DFT results

## MnFe2Co (R-3m), [11-20] axis strained uniaxially by +1%
MACE-MPA-0 (machine-learned potential) results
volume: 11 Å³ per atom

## Ti3SnO8 (C2/m), (001) in-plane biaxial strain of -1.2%
LDA results
lattice constant a: 9.077 Å
lattice constant b: 5.910 Å
lattice constant c: 4.687 Å
density: 5.156 g/cm³
mean distance to the nearest neighbour: 1.936 Å
shortest distance from Sn to its first shell of neighbours: 2.030 Å

## NiO (Fm-3m)
rev-vdW-DF2 results
remark: not the ground state
density of states within about 0.2 eV of the Fermi level: 0.870 states/eV per atom
mean Fermi velocity: 3.458 10⁵ m/s
spin polarisation near the Fermi level: -18.55 %
largest spin moment on one atom: 1.049 μB
observed: ordered moment = 1.77 μB (rocksalt (cubic), antiferromagnetic, for Ni)

## KNa2BN2 (I4/mmm)
LDA results
volume: 14 Å³ per atom

## Sr2Zr2Se3Te3 (Amm2), using the Ba2Zr2Se3Te3 cell parameters
GGA-PBE results
density of states within about 0.2 eV of the Fermi level: 0.243 states/eV per atom

## Fe3Co4Ni2Ge3 (P-3m1)
GGA-PBE results
formation energy: -0.1 eV per atom

## InGaS2 (I222)
MACE-MPA-0 (machine-learned potential) results
lowest optical phonon at the zone centre (negative if imaginary): -70.86 cm⁻¹

## Cu2NF (P-4m2)
r2SCAN+D3(BJ) results
remark: doubtful: it includes the strain energy of another functional's geometry
formation energy: -0.3 eV per atom